Computed values

Calculations on HfPtSe4 [P2/m] (at 6 GPa) with PET-OMAD-S+D3(BJ) (machine-learned potential) yield an average volume per atom of 18.9 Å3/atom. Calculations on YV2CoH6 [Amm2] with PET-OMat-S (machine-learned potential) yield an average volume per atom of 8.2 Å3/atom. As measured, MgTe (P63mc) at ambient pressure has a volume of 33.00 Å³/atom (diffraction). With PET-MAD-S 1.6 (machine-learned potential), we obtain for wurtzite magnesium telluride (P = 3 GPa) an average volume per atom of 31.3 Å3/atom. When Zr3GeO8 (I-42m) is measured, the volume is 10.91 Å³/atom (diffraction). Calculations on tetragonal Zr$_{3}$GeO$_{8}$ [#121] with PET-OMat-S+D3(BJ) (machine-learned potential) yield an average volume per atom of 11.0 Å3/atom. Calculations on tetragonal RuNiAl$_{2}$ [#99] (under uniaxial strain of +1% in the [001] direction) with RPBE yield an average volume per atom of 13.2 Å3/atom. Calculations on monoclinic Mn$_{2}$SeTe [#8] with PBEsol yield an average volume per atom of 25.4 Å3/atom. With SevenNet-l3i5 (machine-learned potential), we obtain for hexagonal IrPdGe [#189] an average volume per atom of 15.4 Å3/atom. With PBE, we obtain for trigonal BaSrPt$_{2}$As$_{2}$ [#164] an average volume per atom of 25.7 Å3/atom.